According to r2SCAN meta-GGA, Ca₃O₆W in C2/m, No. 12 (+3% uniaxial strain along [100]) has a volume of 13.3 Å³/atom. Experiment gives unstrained Ca3O6W (P21/c) a volume of 12.91 Å³/atom (diffraction). According to MS-PBEl, Ca₄MgS₅ in Immm, No. 71 has a volume of 22.8 Å³/atom. At the r2SCAN meta-GGA level, AlCo₃Ge₂ in P6/mmm, No. 191 shows a volume of 13.5 Å³/atom. At the r2SCAN meta-GGA level, HfGeS2 in R-3m shows a volume of 22.2 Å³/atom. At the DFT (PBEsol) level, N₂SiZn in P3m1, No. 156 (+1.5% uniaxial strain along [11-20]) shows a volume of 10.5 Å³/atom. At the DFT (PBEsol) level, ordered Mg₀.₂₅Cd₀.₂₅Zn₀.₅Te in P4̄2m, No. 111 shows a volume of 30.7 Å³/atom. According to DFT-LDA, BaMg₂O₃ in Immm, No. 71 has a volume of 12.7 Å³/atom. At the r2SCAN+D3(BJ) level, AgCuIn2Te4 in I-42m shows a volume of 31.5 Å³/atom. At the r2SCAN meta-GGA level, TaTiC2 in P4/mmm shows a volume of 10.7 Å³/atom. According to r2SCAN-L, CuPS in Pmn21 has a volume of 16.3 Å³/atom. At the r2SCAN meta-GGA level, PbSi5C4Ge2 in P3m1 shows a volume of 14.8 Å³/atom. According to SevenNet-0+D3(BJ) (machine-learned potential), AlBN₂ in P4̄m2, No. 115 (at 10 GPa) has a volume of 7.7 Å³/atom.